Simulation summary

According to r2SCAN+rVV10, Ba7 Mn1 Mo7 Na1 O32 in P-4, #81 has a total magnetic moment per atom of 0.0 μB per atom.

According to HSEsol, Ge1 S3 Sn2 in Pnma, #62 has a calculated band-gap energy of 1.0 eV.

At the DFT-r2SCAN level, Ag15 Ge8 In1 Mg8 Se32(110) in P2, #3 shows a specific surface energy of 0.4 J m⁻².

At the DFT-r2SCAN level, V_O^{0} in Cu5 O12 Ta4 in C2/m, #12 (O-rich conditions) shows a formation energy of 3.8 eV.

At the r2SCAN+rVV10 level, Ba4 O5 Rb2 in P-3m1, #164 shows a total magnetic moment per atom of 0.0 μB per atom.

According to r2SCAN+rVV10, ZrSn2Te4 in Pbam has a B0 of 19 GPa.

At the r2SCAN+rVV10 level, K1 La1 O1 Sb2 Zn2(001) in P4/nmm, #129 shows a work function φ of 1.4 eV.

According to DFT-r2SCAN, Fe2CoPt in P4/mmm has a volumetric mass density of 11.96 g/cm3, a decomposition energy (negative if stable) of 62 meV per atom, a cohesive energy of 5.15 eV/atom and a DOS at EF of 0.46 per eV per atom.

At the DFT-HSE06 level, orthorhombic SrHfO3 in Pnma, #62 shows a calculated direct band gap of 5.87 eV, a calculated band gap with SOC of 5.76 eV, a volumetric mass density of 7.64 g/cm3 and a decomposition energy (negative if stable) of -46 meV per atom. Measurements on it find a density of 7.6 g/cm³ (orthorhombic perovskite). Measurements on SrHfO3 (Pnma) find a band gap of 6.1 eV (film, spectroscopic ellipsometry).

According to DFT-HSE06, Ca4 O5 Zn1 in I4, #79 has an average volume per atom of 13 Å3/atom.

At the r2SCAN+rVV10 level, Nb3 S3 Se1 in P6_3/m, #176 shows a volumetric mass density of 5.31 g/cm3, a cohesive energy of 5.81 eV/atom and a DOS at EF of 0.429 per eV per atom.

At the DFT-r2SCAN level, sudburyite (PdSb) shows a ΔHf of -0.4 eV/atom.

At the DFT-r2SCAN level, N2 Si1 Zn1(110) in Pca2_1, #29 shows a specific surface energy of 2.1 J m⁻².

At the an estimate of Ce³⁺'s light (PBEsol ΔSCF and a learned potential's force constants, scaled to measurement) level, Gd1 K3 O6 Sc2 in C2/m, #12 shows a predicted energy of the 5d–4f luminescence of Ce³⁺ of 1.93 eV.

According to DFT-r2SCAN, Co1 Dy1 Si1 in Pnma, #62 has an average volume per atom of 16 Å3/atom. As measured, it has a volume of 16.86 Å³/atom (diffraction).

At the DFT-r2SCAN level, Ba5 F2 Nb14 O23 Sc2 in I4/mmm, #139 shows a B0 of 166 GPa.

At the DFT-r2SCAN level, B2 Ga1 Ta1 W1(001) in Pmmn, #59 shows a molecular H2O adsorption energy (DFT, r2SCAN) of -0.48 eV.

At the DFT-r2SCAN level, Ru8 Sb3 Ti6 in P3m1, #156 shows a ΔHf of -0.7 eV/atom.

According to DFT-r2SCAN, Hf2 Lu1 Os6 in R-3m, #166 has a volumetric mass density of 18.42 g/cm3, a decomposition energy (negative if stable) of 90 meV per atom, a cohesive energy of 7.70 eV/atom and a DOS at EF of 0.84 per eV per atom.

According to DFT-PBEsol, N2 Pd2 Zr3(10-17) in R-3m, #166 has a specific surface energy of 1.3 J m⁻².

According to DFT-r2SCAN, a dilute Cu impurity in Ru3 W1 in P6_3/mmc, #194 has an enthalpy of solution of Cu of 0.33 eV, a solution enthalpy ΔH_sol of Cu at the solid solubility limit of 0.33 eV, a lattice volume change per dissolved copper atom of -1.6 Å^3 and a heat of solution at saturation minus that from the element of 0.00 eV.

At the DFT-r2SCAN level, Cs1 Cu4 P2 in R-3m, #166 shows a B0 of 70 GPa.

According to DFT-PBEsol, Al1 Nb1 Ti1(001) in I4mm, #107 has a specific surface energy of 1.8 J m⁻².

According to r2SCANh, Ga20 O40 Sn4 Te1 in C2/m, #12 has a ΔHf of -2.0 eV/atom.

At the DFT-r2SCAN level, TlBa2ReO6 in I4/m shows a volumetric mass density of 7.66 g/cm3, a decomposition energy (negative if stable) of 35 meV per atom and a cohesive energy of 5.31 eV/atom.

According to DFT-r2SCAN, Ag1 Mg4 P3(132) in Imm2, #44 has a specific surface energy of 0.7 J m⁻².

At the HSE06 with spin-orbit coupling level, CdAl2GeAs4 in I-4 shows a HSE06 direct–fundamental gap difference including SOC of 0.02 eV and a SOC-induced band gap narrowing (HSE06) of 0.11 eV.

According to DFT-r2SCAN, TiP-type ZrAs has a modulus of rigidity (G) of 71 GPa and a Young's modulus of elasticity of 180 GPa.

According to DFT-r2SCAN, Co1 Fe1 Mn1(10-2) in P2_1/m, #11 has a specific surface energy of 2.0 J m⁻².

At the r2SCAN+rVV10 level, Al1 Be1 Cu1 Hg1 Te4(210) in Pc, #7 shows a specific surface energy of 0.4 J m⁻².

According to r2SCAN+rVV10, Al4 Sb2 Sn1 Te1 in I-4, #82 has a modulus of rigidity (G) of 29 GPa and a Young's modulus of elasticity of 74 GPa.

According to DFT-r2SCAN, Na2 Pd1 Se4 Sn1 in I4/mcm, #140 has a B0 of 28 GPa.